First-principles data

A sheet of tin(IV) selenide (2L, parallel orientation, Se eclipsing Se) was studied in r2SCAN meta-GGA, where its VBM depth below vacuum equals 6.25 eV.
Within DFT (PBEsol), orthorhombic tungsten vanadium nitride WVN$_2$ (space group Pmma, orthorhombic) is found to have a N(E) within ~0.4 eV of E$_F$ of 0.477 states/eV per atom.
Within r2SCAN+D3(BJ), a sheet of Sb$_2$Se$_2$Te is found to have an a-axis lattice constant of 4.096 Å, an avg. NN distance r$_{NN}$ of 2.870 Å and a z$_{max}$ − z$_{min}$ of the atomic positions of 7.142 Å.
Within GFN1-xTB (tight binding), CuPt-ordered Ga$_{0.5}$Al$_{0.5}$As is found to have a V/N of 22.8 Å³/atom.
tetragonal MgCdSi$_2$As$_2$P$_2$ (space group P-4, tetragonal) (superlattice with a 2 + 2 repeat) was studied in DFT (PBEsol), where its directional harmonic mean hole mass ⟨1/m$_h$*⟩⁻¹ equals 0.270 m_e.
Within DFT (PBEsol), monoclinic cesium potassium platinum carbide CsKPtC$_2$ (space group P2/m, monoclinic) (superlattice with a 1 + 1 repeat) is found to have a theoretical electronic band gap of 0.66 eV.
triclinic yttrium tantalum niobium oxide Y$_2$TaNbO$_8$ (space group P1, triclinic) (superlattice with a 2 + 2 repeat) was studied in PW91, where its CBM effective mass equals 2.03 m_e.
trigonal indium aluminum gallium oxide In$_2$AlGaO$_6$ (space group P-3m1, trigonal) (superlattice with a 2 + 2 repeat) was studied in DFT (PBEsol), where its CBM effective mass equals 0.26 m_e.
A sheet of In2TeSe (two layers, parallel, Se over Te) was studied in PBE+D3(BJ), where its a-axis lattice constant equals 4.153 Å, its avg. NN distance r$_{NN}$ equals 2.746 Å, its z$_{max}$ − z$_{min}$ of the atomic positions equals 14.83 Å and its vertical separation of the two layer centers equals 9.345 Å.
Within DFT (PBE), monoclinic palladium nickel platinum germanide Pd$_2$NiPtGe$_4$ (space group Pm, monoclinic) (superlattice with a 1 + 1 repeat) is found to have a N(E) within ~0.4 eV of E$_F$ of 0.296 states/eV per atom.
RbLaZr2O6 (space group Amm2) was studied in DFT (PBE), where its directional harmonic mean hole mass ⟨1/m$_h$*⟩⁻¹ equals 1.450 m_e.
inverse perovskite Ti$_3$InC was studied in DFT-LDA, where its N(E) within ~0.4 eV of E$_F$ equals 0.721 states/eV per atom.
Heusler LiAg$_2$Sn (space group Fm-3m, cubic) was studied in DFT (PBEsol), where its N(E) within ~0.4 eV of E$_F$ equals 0.227 states/eV per atom.
A sheet of calcium chloride (two monolayers in the same orientation, chlorine above calcium) was studied in optB88-vdW, where its interlayer binding energy of the bilayer equals 0.254 J/m2.
AgIn (space group C2/m) was studied in PBE+D3(BJ), where its formation energy equals 0.02 eV/atom.
SrEuSi4 (space group I-4m2) was studied in DFT (PBEsol), where its formation energy equals -0.53 eV/atom.
Within SevenNet-l3i5 (machine-learned potential), tetragonal Sn$_2$Pb$_2$Se$_2$TeS (space group P4/mmm, tetragonal) (superlattice with a 1 + 1 repeat) is found to have a formation energy of -0.43 eV/atom.
A sheet of gallium(II) sulfide was studied in r2SCAN+D3(BJ), where its conduction band minimum below the vacuum level equals 3.73 eV.
Mg3In3Ge2 (space group Pm) was studied in RPBE, where its V/N equals 24.1 Å³/atom.
trigonal In$_3$GaTe$_2$SeS (space group P3m1, trigonal) (superlattice with a 1 + 1 repeat) was studied in rev-vdW-DF2, where its formation energy equals -0.37 eV/atom.
monoclinic Th$_2$N$_2$BrCl (space group P2$_1$/m, monoclinic) (superlattice with a 2 + 2 repeat) was studied in r2SCAN meta-GGA, where its bulk modulus B equals 66 GPa.
Within rev-vdW-DF2, a sheet of CrPI (double layer, interlayer rotation 180°, P at the Cr top site) is found to have an a-axis lattice constant of 3.553 Å, an avg. NN distance r$_{NN}$ of 2.503 Å, a z$_{max}$ − z$_{min}$ of the atomic positions of 9.217 Å and a vertical separation of the two layer centers of 6.141 Å.
orthorhombic lead titanium nitride PbTiN$_2$ (space group Ima2, orthorhombic) was studied in DFT (PBE) (remark: doubtful: the k-points may have missed a band edge, or a crossing of bands), where its CBM effective mass equals 0.45 m_e.
Within MS2, hexagonal lead magnesium selenide PbMgSe$_2$ (space group P6$_3$mc, hexagonal) is found to have a directional harmonic mean hole mass ⟨1/m$_h$*⟩⁻¹ of 0.560 m_e.
cubic perovskite STO was studied in r2SCAN meta-GGA, where its V/N equals 12.0 Å³/atom. In experiments on it, the volume is 11.91 Å³/atom (diffraction).
Within HSE06@PBE, Mg2ZnCdTe4 (space group P-4m2) (1 + 1 superlattice) is found to have a theoretical electronic band gap of 2.30 eV.
orthorhombic potassium sodium lithium telluride KNaLi$_2$Te$_2$ (space group Pmma, orthorhombic) (superlattice with a 1 + 1 repeat) was studied in MACE-MPA-0+D3(BJ) (machine-learned potential), where its bulk modulus B equals 27 GPa.
orthorhombic Mn-Ni-Co compound MnNi$_6$Co (space group Amm2, orthorhombic) was studied in SevenNet-l3i5 (machine-learned potential), where its Debye temperature from elastic constants equals 467.8 K.
Within MACE-MPA-0 (machine-learned potential), monoclinic platinum nickel palladium silicide Pt$_2$NiPdSi$_4$ (space group Pm, monoclinic) (superlattice with a 1 + 1 repeat) is found to have a V/N of 14.3 Å³/atom.
Within DFT (PBEsol), trigonal cadmium zinc sulfide Cd$_2$ZnS$_3$ (space group P3m1, trigonal) is found to have a V/N of 22.9 Å³/atom.
trigonal Fe-Co-Ni compound FeCo$_2$Ni (space group P3m1, trigonal) was studied in SevenNet-0 (machine-learned potential), where its V/N equals 10.3 Å³/atom.
Within DFT (PBE), trigonal HfTiMo$_2$CN$_3$ (space group P3m1, trigonal) (superlattice with a 1 + 1 repeat) (remark: doubtful) is found to have a N(E) within ~0.4 eV of E$_F$ of 0.633 states/eV per atom.